Relaxed structures from a DFT study of interstitial Ag in SrBi2Ta2O9 (Cmc21)

They can include metastable forms and reference structures, such as a clean host or a free molecule. Learned potentials proposed many of the starting structures, and made any amorphous part.

A periodic cell (AgBi16O72Sr8Ta16, charge +3, net moment 2 μB), relaxed in HSE06 with forces of up to 0.12 eV/Å left:
113
Lattice="0 0 -11.1166 0 11.1055 -5.5583 12.5713 -2.7764 0" pbc="T T T"
O 10.451 8.365 -15.492
O 1.706 8.351 -15.418
O 6.265 8.489 -15.196
O 12.562 3.923 -14.09
O 8.643 4.542 -14.121
O 3.941 7.292 -14.137
Ta 10.502 4.167 -13.998
Sr 12.55 6.93 -14.016
Ta 2.111 6.951 -14.015
Bi 5.146 9.732 -13.709
Bi 5.077 4.023 -13.504
Bi 7.61 6.712 -13.535
O 1.706 2.734 -12.659
O 10.467 2.715 -12.705
O 2.099 5.497 -12.701
O 10.485 8.278 -12.711
O 10.875 5.518 -12.646
O 1.706 8.284 -12.638
O 6.338 8.303 -12.512
O 6.348 5.417 -12.405
O 6.241 2.653 -12.278
O 8.632 6.538 -11.363
O 3.945 9.427 -11.36
O 8.622 0.997 -11.317
Ta 1.958 4.087 -11.309
O 0.006 4.413 -11.304
Ta 2.041 9.71 -11.264
O 0.008 9.933 -11.289
Sr 12.532 -1.445 -11.242
Ta 10.453 1.368 -11.222
O 3.913 3.806 -11.199
Sr 12.554 4.175 -11.236
Ta 10.462 6.928 -11.229
Bi 5.033 7.592 -11.043
Bi 7.583 -1.228 -10.757
Bi 5.027 1.608 -10.702
Bi 7.531 4.379 -10.717
O 10.896 0.02 -9.882
O 2.169 0.059 -9.915
O 1.652 2.771 -9.887
O 10.485 2.807 -9.926
O 2.051 5.535 -9.898
O 10.861 5.578 -9.873
O 1.737 8.356 -9.875
O 10.464 8.369 -9.928
Ag 4.159 5.318 -9.683
O 6.263 8.552 -9.651
O 6.318 0.09 -9.569
O 6.264 5.679 -9.622
O 6.25 2.897 -9.494
O 8.659 -0.98 -8.569
O 8.631 4.533 -8.561
O 0 6.721 -8.568
Ta 10.497 -1.384 -8.458
O 0.007 1.121 -8.542
Sr 12.546 1.419 -8.459
Ta 10.457 4.187 -8.456
O 3.898 7.163 -8.537
Ta 2.031 1.424 -8.439
O 3.924 1.858 -8.446
Ta 1.985 7.004 -8.398
Sr 12.54 6.968 -8.446
Bi 7.692 1.124 -7.911
Bi 7.481 6.686 -7.935
Bi 5.038 9.526 -7.867
Bi 5.107 3.674 -7.694
O 2.063 -0.041 -7.161
O 10.511 2.726 -7.157
O 10.511 8.284 -7.151
O 10.903 -0.032 -7.101
O 1.636 2.755 -7.093
O 2.007 5.516 -7.137
O 10.892 5.517 -7.093
O 1.678 8.318 -7.078
O 6.378 -0.145 -6.828
O 6.27 5.323 -6.802
O 6.262 8.161 -6.81
O 6.395 2.536 -6.625
O 3.919 3.762 -5.887
O 8.667 0.992 -5.812
O 8.627 6.548 -5.833
O 3.921 9.328 -5.801
Sr 12.551 -1.414 -5.662
Ta 10.504 1.379 -5.676
Ta 2.028 4.165 -5.676
O 0.011 4.398 -5.697
Ta 10.461 6.914 -5.679
O 0.009 9.943 -5.699
Sr 12.546 4.174 -5.636
Ta 2.082 9.734 -5.635
Bi 7.658 -1.156 -5.112
Bi 7.575 4.312 -5.086
Bi 4.994 7.115 -5.123
Bi 5.043 1.461 -5.012
O 2.087 0.041 -4.386
O 10.468 2.808 -4.37
O 2.119 5.581 -4.367
O 10.877 0.02 -4.323
O 1.734 2.801 -4.315
O 10.847 5.573 -4.314
O 6.379 0.153 -3.983
O 6.297 5.666 -4.009
O 6.253 2.92 -3.932
O 8.655 -0.98 -2.991
O 0.005 1.165 -2.982
O 3.941 1.685 -2.994
Ta 10.495 -1.371 -2.885
Ta 2.087 1.352 -2.928
Sr 12.547 1.395 -2.925
Bi 7.556 1.222 -2.315
O 2.066 -0.053 -1.592
O 10.888 -0.023 -1.526
O 6.298 -0.144 -1.218

A periodic cell (AgBi16O72Sr8Ta16, charge +3), relaxed in DD-RSH-CAM:
113
Lattice="0 0 -11.1166 0 11.1055 -5.5583 12.5713 -2.7764 0" pbc="T T T"
O 1.708 8.325 -15.461
O 10.492 8.327 -15.513
O 6.268 8.498 -15.197
O 3.911 7.198 -14.183
O 12.553 3.964 -14.093
O 8.657 4.524 -14.103
Ta 10.499 4.166 -14.005
Ta 2.078 6.934 -14.039
Sr 12.548 6.934 -14.044
Bi 5.192 9.795 -13.731
Bi 5.122 4.071 -13.518
Bi 7.634 6.725 -13.443
O 10.518 2.724 -12.704
O 2.041 5.501 -12.697
O 10.864 5.53 -12.665
O 1.729 8.286 -12.666
O 10.533 8.281 -12.717
O 6.333 8.335 -12.541
O 6.363 5.42 -12.401
O 6.257 2.707 -12.286
Ta 1.918 4.05 -11.354
O 8.635 6.632 -11.402
O 3.924 9.515 -11.359
Sr 12.526 -1.479 -11.256
O 8.641 1.007 -11.328
Sr 12.534 4.178 -11.27
O 0.023 4.409 -11.276
Ta 2.009 9.699 -11.29
O 0.009 9.879 -11.283
Ta 10.461 1.359 -11.234
Ta 10.457 6.926 -11.241
O 3.91 3.913 -11.141
Bi 5.018 7.732 -11.055
Bi 7.64 -1.231 -10.676
Bi 7.385 4.247 -10.683
Bi 5.029 1.549 -10.61
O 2.023 0.003 -9.925
O 10.895 0.006 -9.917
O 1.669 2.744 -9.925
O 10.501 2.786 -9.932
O 2.118 5.493 -9.905
O 10.829 5.555 -9.893
O 1.773 8.319 -9.898
O 10.516 8.352 -9.932
Ag 4.077 5.384 -9.812
O 6.252 8.638 -9.679
O 6.319 0.053 -9.583
O 6.066 5.492 -9.593
O 6.292 2.77 -9.513
O 8.678 -1.033 -8.665
O 12.549 -1.623 -8.564
O 3.902 1.617 -8.593
O 0.035 6.687 -8.632
O 3.892 6.959 -8.618
Ta 10.516 -1.396 -8.475
Ta 2.043 1.399 -8.468
Sr 12.542 1.379 -8.462
Ta 10.424 4.174 -8.485
O 8.616 4.457 -8.527
Sr 12.525 6.972 -8.484
Ta 1.939 6.985 -8.406
Bi 7.655 1.237 -7.842
Bi 7.484 6.695 -7.823
Bi 5.088 9.588 -7.8
Bi 5.083 3.82 -7.609
O 1.978 -0.037 -7.155
O 10.564 2.735 -7.166
O 10.542 8.296 -7.166
O 10.861 -0.04 -7.128
O 1.704 2.754 -7.13
O 1.976 5.518 -7.122
O 10.904 5.498 -7.138
O 1.703 8.31 -7.114
O 6.383 -0.104 -6.856
O 6.264 8.166 -6.821
O 6.302 5.36 -6.7
O 6.402 2.599 -6.621
O 8.649 6.594 -5.943
O 8.678 1.057 -5.836
O 12.553 7.109 -5.76
O 3.908 9.406 -5.82
Sr 12.542 -1.419 -5.699
Ta 10.528 1.384 -5.695
O 12.562 1.564 -5.739
O 3.904 3.804 -5.744
Ta 2.043 4.139 -5.675
Ta 10.509 6.905 -5.712
Ta 2.072 9.723 -5.662
Sr 12.535 4.14 -5.648
Bi 7.677 -1.107 -5.064
Bi 7.571 4.311 -5.054
Bi 5.028 7.092 -5.051
Bi 5.05 1.495 -5.001
O 2.018 0.008 -4.386
O 10.86 0.007 -4.353
O 10.515 2.792 -4.366
O 2.007 5.545 -4.352
O 10.816 5.554 -4.35
O 1.689 2.767 -4.339
O 6.419 0.228 -3.992
O 6.302 5.658 -3.975
O 6.242 2.953 -3.933
O 3.909 1.646 -3.055
O 12.568 -1.594 -2.987
O 8.678 -0.998 -3.023
Ta 2.068 1.324 -2.969
Sr 12.533 1.401 -2.974
Ta 10.517 -1.37 -2.903
Bi 7.555 1.256 -2.275
O 2.012 -0.044 -1.597
O 1.724 2.732 -1.573
O 10.9 -0.011 -1.55
O 6.331 -0.121 -1.231

A periodic cell (AgBi16O72Sr8Ta16, charge +2, net moment 1 μB), relaxed in DD-RSH-CAM with forces of up to 0.14 eV/Å left:
113
Lattice="0 0 -11.1166 0 11.1055 -5.5583 12.5713 -2.7764 0" pbc="T T T"
O 1.72 8.323 -15.451
O 10.534 8.322 -15.469
O 6.226 8.477 -15.109
Ta 10.51 4.107 -14.054
O 8.674 4.441 -14.141
O 0.015 6.702 -14.092
O 3.902 7.313 -14.107
Sr 0.043 9.709 -14.063
Ta 2.062 6.936 -14.002
Bi 7.48 6.783 -13.457
Bi 4.955 9.448 -13.459
Bi 5 4.003 -13.364
O 10.543 2.717 -12.707
O 2.067 5.487 -12.706
O 10.89 5.495 -12.677
O 1.683 8.29 -12.656
O 10.512 8.267 -12.691
O 6.206 8.151 -12.39
O 6.206 2.59 -12.333
O 6.35 5.383 -12.316
O 8.669 1.028 -11.38
O 3.924 9.341 -11.363
O 3.895 3.739 -11.336
O 0 4.36 -11.304
Ta 10.627 6.831 -11.321
O 12.569 7.148 -11.298
Sr 0.016 1.334 -11.201
Ta 10.504 1.373 -11.214
Ta 2.048 4.122 -11.227
O 8.682 6.559 -11.243
Sr 0.038 6.869 -11.231
Ta 2.114 9.681 -11.228
Bi 4.918 1.573 -10.677
Bi 7.53 -1.234 -10.635
Bi 7.537 4.362 -10.625
Bi 5.049 7.078 -10.597
O 2.073 0 -9.928
O 10.875 -0.009 -9.886
O 1.669 2.769 -9.889
O 10.515 2.772 -9.914
O 10.909 5.516 -9.902
O 2.052 5.551 -9.926
O 1.696 8.328 -9.89
O 10.532 8.273 -9.903
Ag 8.424 8.094 -9.778
O 6.315 0.187 -9.647
O 6.225 2.844 -9.55
O 6.3 8.395 -9.56
O 6.291 5.614 -9.529
O 8.663 -1.093 -8.608
O 3.88 1.778 -8.617
O 8.667 4.458 -8.556
O 3.908 7.257 -8.579
Ta 10.483 -1.402 -8.465
O 0.006 1.14 -8.534
Sr 0.002 4.158 -8.468
Ta 10.519 4.163 -8.453
O 0.008 6.695 -8.534
Ta 2.067 6.932 -8.459
Sr 0.014 9.701 -8.452
Ta 2.046 1.375 -8.449
Bi 7.378 1.421 -8.157
Bi 4.917 3.973 -7.856
Bi 5.1 9.439 -7.892
Bi 7.519 6.57 -7.613
O 2.057 -0.061 -7.146
O 10.865 -0.054 -7.092
O 1.678 2.729 -7.102
O 10.554 2.721 -7.145
O 2.045 5.495 -7.147
O 10.877 5.515 -7.112
O 1.691 8.282 -7.109
O 10.572 8.279 -7.126
O 6.262 -0.037 -6.97
O 6.169 2.632 -6.84
O 6.251 8.105 -6.717
O 6.214 5.334 -6.641
O 8.65 1.102 -5.774
O 3.884 3.792 -5.828
O 8.679 6.544 -5.755
O 3.921 9.332 -5.845
Sr 0.013 1.357 -5.692
Ta 10.538 1.359 -5.707
O 12.567 1.582 -5.742
Ta 2.042 4.144 -5.672
Sr 0.021 6.919 -5.686
Ta 10.546 6.908 -5.664
Ta 2.098 9.678 -5.689
O 0.004 9.888 -5.728
Bi 7.523 -0.681 -5.458
Bi 4.907 1.662 -5.077
Bi 5.004 7.104 -5.068
Bi 7.518 4.28 -4.983
O 2.075 0.007 -4.369
O 10.541 2.779 -4.373
O 2.064 5.56 -4.36
O 10.861 -0.004 -4.333
O 1.691 2.775 -4.331
O 10.892 5.538 -4.322
O 6.309 0.283 -4.106
O 6.143 2.994 -3.988
O 6.345 5.742 -3.95
O 8.705 -1.201 -3.029
O 0 1.134 -3.026
O 3.89 1.759 -3.016
Ta 2.067 1.379 -2.894
Sr 0.022 4.176 -2.893
Ta 10.579 -1.36 -2.85
Bi 7.502 1.212 -2.246
O 2.03 -0.053 -1.591
O 10.901 -0.037 -1.54
O 1.664 2.721 -1.547
O 6.345 -0.22 -1.273

A periodic cell (AgBi16O72Sr8Ta16, charge +1), relaxed in DD-RSH-CAM with forces of up to 0.14 eV/Å left:
113
Lattice="0 0 -11.1166 0 11.1055 -5.5583 12.5713 -2.7764 0" pbc="T T T"
O 10.523 8.352 -15.497
O 1.673 8.335 -15.448
O 6.219 8.482 -15.12
O 8.694 4.492 -14.132
O 0.027 6.665 -14.126
O 3.892 7.321 -14.136
Ta 10.526 4.143 -14.034
Ta 2.048 6.934 -14.007
Sr 0.039 9.729 -14.047
Bi 7.522 6.734 -13.462
Bi 4.995 3.979 -13.374
Bi 5.003 9.456 -13.431
O 1.692 2.729 -12.654
O 10.539 2.72 -12.72
O 2.079 5.493 -12.71
O 10.994 5.489 -12.69
O 1.684 8.28 -12.661
O 10.52 8.269 -12.723
O 6.359 5.337 -12.36
O 6.221 8.115 -12.367
O 6.193 2.583 -12.31
O 8.767 6.397 -11.494
O 8.687 1.011 -11.372
O 3.907 9.347 -11.377
O 3.9 3.749 -11.314
O 0.012 4.375 -11.316
Ta 10.622 6.869 -11.31
O 0.016 9.923 -11.339
Sr 0.011 1.359 -11.223
Ta 10.52 1.365 -11.234
Ta 2.061 4.135 -11.221
Sr 0.031 6.885 -11.217
Ta 2.092 9.689 -11.234
Bi 4.966 1.574 -10.673
Bi 7.505 4.337 -10.661
Bi 7.532 -1.235 -10.635
Bi 5.014 7.125 -10.601
O 10.569 8.336 -9.952
O 2.05 0.016 -9.929
O 10.897 0.011 -9.884
O 1.666 2.786 -9.883
O 10.535 2.79 -9.932
O 2.059 5.571 -9.927
O 10.902 5.555 -9.891
O 1.691 8.34 -9.888
Ag 8.29 7.784 -9.845
O 6.333 0.179 -9.608
O 6.335 5.699 -9.6
O 6.158 8.559 -9.594
O 6.223 2.859 -9.533
O 8.673 -1.051 -8.61
O 3.875 1.794 -8.588
O 8.667 4.461 -8.557
O 3.896 7.289 -8.569
Ta 10.494 -1.383 -8.465
O 0 1.148 -8.54
Sr 12.567 1.396 -8.459
Ta 10.499 4.164 -8.46
O 0.012 6.706 -8.526
Sr 0 9.716 -8.451
Ta 2.04 1.387 -8.449
Ta 2.058 6.94 -8.447
Bi 7.424 1.326 -8.054
Bi 4.929 3.913 -7.859
Bi 5.067 9.464 -7.902
Bi 7.528 6.591 -7.555
O 2.059 -0.054 -7.156
O 10.534 2.718 -7.156
O 2.06 5.496 -7.154
O 10.482 8.272 -7.167
O 10.876 -0.045 -7.097
O 1.658 2.732 -7.104
O 10.867 5.516 -7.109
O 1.685 8.292 -7.098
O 6.323 -0.117 -6.891
O 6.171 2.582 -6.817
O 6.248 5.292 -6.658
O 6.228 8.111 -6.734
O 8.661 1.032 -5.755
O 3.875 3.746 -5.838
O 0.002 4.384 -5.754
O 12.549 7.151 -5.764
O 3.903 9.315 -5.755
Sr 0 1.358 -5.674
Ta 10.526 1.367 -5.69
Ta 2.039 4.141 -5.671
O 8.666 6.542 -5.726
Sr 0.003 6.919 -5.689
Ta 10.548 6.923 -5.67
Ta 2.097 9.681 -5.674
Bi 7.545 -0.813 -5.289
Bi 4.91 1.626 -5.054
Bi 7.506 4.27 -4.984
Bi 4.97 7.115 -5.037
O 2.057 0.013 -4.375
O 10.525 2.798 -4.384
O 2.095 5.565 -4.376
O 10.912 0.016 -4.338
O 1.679 2.783 -4.328
O 10.905 5.56 -4.326
O 6.313 0.272 -4.044
O 6.138 2.979 -3.988
O 6.319 5.71 -3.967
O 8.716 -0.941 -3.017
O 0.011 1.147 -2.972
O 3.881 1.746 -3.033
Ta 10.516 -1.366 -2.889
Ta 2.046 1.377 -2.885
Sr 0.012 4.155 -2.888
Bi 7.552 1.174 -2.254
O 2.058 -0.06 -1.589
O 10.925 -0.046 -1.537
O 6.363 -0.221 -1.253

A periodic cell (AgBi16O72Sr8Ta16, charge +3, net moment 2 μB), relaxed in DD-RSH-CAM:
113
Lattice="0 0 -11.1166 0 11.1055 -5.5583 12.5713 -2.7764 0" pbc="T T T"
O 10.48 8.352 -15.489
O 1.7 8.341 -15.441
O 6.232 8.533 -15.197
O 3.908 7.274 -14.162
O 12.561 3.938 -14.102
O 8.667 4.543 -14.139
Ta 10.517 4.169 -14.005
Ta 2.085 6.949 -14.023
Sr 12.549 6.934 -14.032
Bi 5.169 9.743 -13.691
Bi 7.604 6.696 -13.475
Bi 5.076 3.992 -13.436
O 10.497 2.728 -12.704
O 2.06 5.515 -12.691
O 10.882 5.524 -12.663
O 1.703 8.298 -12.659
O 10.506 8.288 -12.706
O 6.273 8.257 -12.528
O 6.385 5.362 -12.405
O 6.201 2.595 -12.274
O 8.655 6.524 -11.36
O 3.921 9.446 -11.369
O 8.652 0.984 -11.33
Ta 1.951 4.083 -11.315
O 0.003 4.402 -11.302
Ta 2.018 9.714 -11.272
O 0.006 9.921 -11.302
Sr 12.533 -1.451 -11.249
Ta 10.48 1.369 -11.228
O 3.893 3.812 -11.212
Sr 12.555 4.169 -11.25
Ta 10.48 6.925 -11.232
Bi 5 7.646 -11.008
Bi 7.593 -1.204 -10.698
Bi 5.021 1.604 -10.639
Bi 7.544 4.405 -10.65
O 2.125 0.039 -9.905
O 10.901 0.012 -9.899
O 1.648 2.759 -9.909
O 10.505 2.792 -9.925
O 2.052 5.513 -9.89
O 10.874 5.573 -9.889
O 1.733 8.345 -9.898
O 10.497 8.354 -9.927
Ag 4.161 5.322 -9.7
O 6.234 8.609 -9.668
O 6.332 0.111 -9.562
O 6.272 5.679 -9.598
O 6.205 2.932 -9.485
O 8.684 -0.974 -8.593
O 12.57 3.951 -8.596
O 8.665 4.53 -8.586
O 3.872 7.139 -8.551
Ta 10.516 -1.386 -8.463
O 0.002 1.135 -8.547
Sr 12.546 1.419 -8.475
O 3.9 1.864 -8.474
Ta 10.486 4.184 -8.465
Sr 12.541 6.975 -8.457
Ta 2.019 1.426 -8.447
Ta 1.976 7.002 -8.408
Bi 7.707 1.117 -7.857
Bi 7.464 6.675 -7.888
Bi 5.036 9.518 -7.793
Bi 5.115 3.67 -7.672
O 10.549 2.74 -7.154
O 2.032 -0.016 -7.147
O 10.906 -0.027 -7.118
O 1.63 2.767 -7.117
O 1.96 5.538 -7.127
O 10.904 5.521 -7.11
O 1.67 8.329 -7.104
O 10.546 8.297 -7.148
O 6.426 -0.187 -6.84
O 6.295 5.275 -6.8
O 6.229 8.118 -6.808
O 6.366 2.497 -6.631
O 3.899 3.779 -5.92
O 8.655 6.551 -5.859
O 8.696 0.999 -5.836
O 3.896 9.354 -5.823
Sr 12.549 -1.412 -5.674
Ta 10.529 1.38 -5.68
Ta 2.014 4.164 -5.688
O 0.01 4.376 -5.705
Ta 10.479 6.912 -5.687
O 0.008 9.929 -5.71
Sr 12.549 4.167 -5.647
Ta 2.058 9.734 -5.643
Bi 7.664 -1.146 -5.054
Bi 5 7.115 -5.066
Bi 5.052 1.477 -4.965
Bi 7.568 4.324 -5.035
O 2.046 0.023 -4.374
O 10.499 2.797 -4.368
O 2.08 5.56 -4.36
O 10.876 0.014 -4.338
O 1.734 2.792 -4.34
O 10.856 5.567 -4.332
O 6.428 0.211 -3.988
O 6.338 5.72 -4.011
O 6.212 2.967 -3.932
O 8.682 -0.989 -3.003
O 0.004 1.184 -2.996
O 3.916 1.672 -3.006
Ta 10.517 -1.373 -2.89
Ta 2.068 1.351 -2.936
Sr 12.548 1.398 -2.937
Bi 7.563 1.212 -2.253
O 2.027 -0.029 -1.582
O 1.698 2.75 -1.564
O 10.899 -0.018 -1.543
O 6.335 -0.183 -1.213

A periodic cell (AgBi16O72Sr8Ta16, charge +2, net moment 1 μB), relaxed in HSE06:
113
Lattice="0 0 -11.1166 0 11.1055 -5.5583 12.5713 -2.7764 0" pbc="T T T"
O 10.466 8.353 -15.5
O 1.707 8.332 -15.418
O 6.284 8.472 -15.204
O 12.565 3.913 -14.07
O 8.654 4.535 -14.093
O 3.943 7.261 -14.128
Ta 10.506 4.157 -13.993
Ta 2.117 6.935 -14.013
Sr 12.562 6.927 -14.009
Bi 5.167 9.724 -13.719
Bi 5.093 4.033 -13.524
Bi 7.641 6.683 -13.506
O 1.685 2.704 -12.655
O 10.474 2.692 -12.708
O 2.096 5.474 -12.701
O 10.48 8.257 -12.718
O 10.885 5.5 -12.638
O 1.711 8.263 -12.629
O 6.379 8.327 -12.512
O 6.341 5.421 -12.391
O 6.249 2.654 -12.315
O 8.639 6.548 -11.371
O 8.624 0.988 -11.308
Ta 1.952 4.062 -11.313
O 0.002 4.387 -11.308
O 3.942 9.422 -11.337
Ta 2.048 9.686 -11.257
O -0.001 9.917 -11.288
Sr 12.535 -1.466 -11.224
Ta 10.452 1.352 -11.221
O 3.906 3.779 -11.241
Sr 12.555 4.15 -11.235
Ta 10.47 6.913 -11.226
Bi 5.083 7.587 -11.042
Bi 7.613 -1.235 -10.741
Bi 5.042 1.598 -10.685
Bi 7.512 4.316 -10.683
O 2.099 0.024 -9.924
O 10.896 0.012 -9.878
O 1.672 2.755 -9.879
O 10.481 2.796 -9.933
O 2.032 5.519 -9.908
O 10.862 5.56 -9.864
O 1.712 8.337 -9.867
O 10.469 8.356 -9.932
Ag 4.144 5.323 -9.767
O 6.328 0.059 -9.565
O 6.268 5.643 -9.598
O 6.296 8.559 -9.647
O 6.304 2.825 -9.527
O 8.664 -0.997 -8.604
O 0.003 6.68 -8.554
O 3.89 7.168 -8.577
O 12.56 -1.651 -8.53
Ta 10.499 -1.399 -8.453
O 3.931 1.689 -8.51
Ta 10.466 4.163 -8.453
O 8.631 4.496 -8.546
Ta 2.072 1.389 -8.443
Sr 12.563 1.377 -8.44
Sr 12.542 6.948 -8.444
Ta 1.997 6.973 -8.399
Bi 7.633 1.187 -7.928
Bi 7.498 6.671 -7.924
Bi 5.064 9.535 -7.881
Bi 5.049 3.776 -7.648
O 2.039 -0.074 -7.157
O 10.507 2.704 -7.161
O 10.492 8.259 -7.158
O 10.879 -0.054 -7.089
O 1.694 2.731 -7.088
O 2.058 5.484 -7.137
O 10.891 5.487 -7.09
O 1.675 8.283 -7.073
O 6.36 -0.116 -6.833
O 6.265 8.151 -6.824
O 6.301 5.366 -6.726
O 6.385 2.576 -6.642
O 8.66 1.016 -5.796
O 8.639 6.534 -5.824
O 3.921 9.331 -5.807
Sr 12.556 -1.427 -5.672
Ta 10.501 1.366 -5.673
O 3.922 3.747 -5.73
Ta 2.053 4.136 -5.654
O 0.008 4.374 -5.724
Ta 10.478 6.901 -5.677
O 12.567 7.138 -5.725
Sr 12.551 4.142 -5.627
Ta 2.086 9.706 -5.647
Bi 7.666 -1.132 -5.125
Bi 7.584 4.319 -5.114
Bi 5.044 7.088 -5.139
Bi 5.046 1.487 -5.034
O 2.068 0.025 -4.388
O 10.485 2.8 -4.368
O 2.082 5.569 -4.359
O 10.874 0.007 -4.319
O 1.685 2.78 -4.3
O 10.857 5.558 -4.307
O 6.378 0.159 -3.987
O 6.313 5.649 -3.992
O 6.273 2.909 -3.945
O 12.564 -1.642 -2.972
O 8.66 -0.997 -3.007
O 3.923 1.679 -3.013
Ta 10.496 -1.391 -2.886
Ta 2.081 1.334 -2.93
Sr 12.536 1.386 -2.925
Bi 7.552 1.232 -2.327
O 2.063 -0.078 -1.599
O 10.881 -0.048 -1.52
O 6.32 -0.152 -1.227

A periodic cell (AgBi16O72Sr8Ta16, charge +2, atomic moments summing to 0.9 μB), relaxed in r2SCAN:
113
Lattice="0 0 -11.1166 0 11.1055 -5.5583 12.5713 -2.7764 0" pbc="T T T"
O 10.446 8.375 -15.505
O 1.723 8.348 -15.392
O 6.32 8.42 -15.194
O 12.566 3.913 -14.062
O 8.623 4.525 -14.076
O 3.98 7.282 -14.087
Ta 10.488 4.158 -13.989
Ta 2.14 6.943 -14.007
Sr 12.561 6.924 -13.992
Bi 5.138 9.691 -13.726
Bi 5.074 4.038 -13.58
Bi 7.64 6.704 -13.586
O 10.454 2.675 -12.715
O 2.112 5.46 -12.711
O 10.462 8.242 -12.726
O 1.685 2.689 -12.631
O 10.871 5.489 -12.616
O 1.716 8.252 -12.605
O 6.446 8.361 -12.501
O 6.304 5.473 -12.393
O 6.286 2.703 -12.303
O 8.611 6.54 -11.367
O 8.591 0.994 -11.296
O 12.568 1.61 -11.301
O 3.922 3.776 -11.258
Ta 1.957 4.069 -11.307
O 12.568 7.143 -11.272
O 3.972 9.41 -11.343
Ta 2.078 9.682 -11.25
Sr 12.536 -1.459 -11.209
Ta 10.427 1.352 -11.218
Sr 12.552 4.155 -11.22
Ta 10.452 6.914 -11.223
Bi 5.128 7.497 -11.077
Bi 7.592 -1.258 -10.811
Bi 7.517 4.315 -10.77
Bi 5.053 1.577 -10.745
O 10.881 0.027 -9.853
O 2.135 0.051 -9.934
O 1.692 2.773 -9.852
O 10.462 2.817 -9.937
O 2.018 5.545 -9.914
O 10.439 8.377 -9.939
O 10.846 5.571 -9.84
O 1.722 8.352 -9.841
Ag 4.136 5.314 -9.747
O 6.31 0.044 -9.572
O 6.262 5.661 -9.633
O 6.334 8.501 -9.628
O 6.326 2.812 -9.519
O 8.633 -0.995 -8.576
O 3.918 7.206 -8.557
O 12.565 -1.649 -8.521
O 3.963 1.692 -8.466
O 8.595 4.509 -8.52
O 0.002 6.686 -8.524
Ta 10.478 -1.394 -8.45
Ta 2.088 1.389 -8.435
Sr 12.563 1.377 -8.425
Ta 10.438 4.166 -8.446
Sr 12.542 6.946 -8.431
Ta 2.007 6.977 -8.39
Bi 7.629 1.181 -7.993
Bi 7.517 6.684 -7.974
Bi 5.066 9.539 -7.972
Bi 5.039 3.751 -7.698
O 2.055 -0.095 -7.168
O 10.476 2.685 -7.169
O 10.471 8.242 -7.166
O 10.87 -0.063 -7.065
O 1.703 2.721 -7.063
O 2.1 5.464 -7.148
O 10.875 5.479 -7.064
O 1.683 8.274 -7.043
O 6.323 -0.09 -6.812
O 6.303 8.198 -6.819
O 6.276 5.403 -6.736
O 6.415 2.591 -6.63
O 8.631 1.007 -5.763
O 8.61 6.54 -5.801
O 3.953 9.316 -5.787
Sr 12.558 -1.427 -5.658
Ta 10.481 1.365 -5.669
O 3.948 3.723 -5.707
O 0.012 4.385 -5.716
Ta 10.462 6.905 -5.671
O -0.001 9.919 -5.707
Ta 2.071 4.136 -5.648
Sr 12.551 4.151 -5.609
Ta 2.113 9.709 -5.642
Bi 7.66 -1.152 -5.192
Bi 7.588 4.298 -5.168
Bi 5.043 7.083 -5.213
Bi 5.04 1.466 -5.093
O 2.103 0.046 -4.399
O 10.468 2.818 -4.374
O 2.118 5.592 -4.366
O 10.867 0.017 -4.297
O 1.691 2.794 -4.275
O 10.84 5.573 -4.282
O 6.333 0.097 -3.975
O 6.282 5.609 -3.998
O 6.309 2.857 -3.942
O 12.564 -1.647 -2.962
O 8.63 -0.983 -2.977
O 3.95 1.704 -2.988
Ta 10.475 -1.387 -2.883
Ta 2.099 1.34 -2.923
Sr 12.535 1.386 -2.911
Bi 7.557 1.238 -2.391
O 2.089 -0.1 -1.609
O 10.869 -0.058 -1.495
O 6.277 -0.107 -1.222
